{"compound": "Ba₂GeO₄", "space_group": "Fddd", "method": "r2SCAN meta-GGA", "mean electron mass [m_e]": 0.40}
{"compound": "ceria (CeO2)", "space_group": "Fm-3m", "system": "-4.5% biaxial strain in the (110) plane, other dimensions held", "method": "r2SCAN0+SOC", "computed band gap [eV]": 4.86, "experiment": "unstrained CeO2 (fluorite, Fm-3m): band gap 3.23 eV (diffuse reflectance)"}
{"compound": "In₂AlNAs₂", "space_group": "I4̄m2", "system": "+0.5% biaxial strain in the (001) plane", "method": "MS1", "energy relative to the unstrained cell [meV/atom]": 0.316, "mean in-plane stress, positive in tension [GPa]": 0.553}
{"compound": "3R-CuInO₂", "system": "-0.5% uniaxial strain along [0001]", "method": "DFT (PBEsol)", "volume [Å³/atom]": 13.5, "experiment": "unstrained CuInO2 (R-3m): volume 13.60 Å³/atom (diffraction)"}